Calculated properties

| Compound | Space group | Theory | AFQMC bulk modulus [GPa] | AFQMC atomic volume [Å3/atom] | Volume correction ΔV/V from AFQMC [%] | expt. |
|---|---|---|---|---|---|---|
| Ba2YNbO6 (BYNO) | Fm-3m | AFQMC on the volume (with the RPA's size correction) | 148.9 | 15.05 | -0.6 | volume 14.99 Å³/atom (diffraction) |
| Ca4P2O | I4/mmm | AFQMC on the volume (with the RPA's size correction) | 65.4 | 21.62 | 0.0 | - |
| antiperovskite Sr3SbN | Pm-3m | AFQMC on the volume (with the RPA's size correction) | 51.6 | 27.63 | -0.9 | - |
| LiAgI2 | P3m1 | AFQMC on the volume (with the RPA's size correction) | 20.9 | 33.48 | -2.5 | - |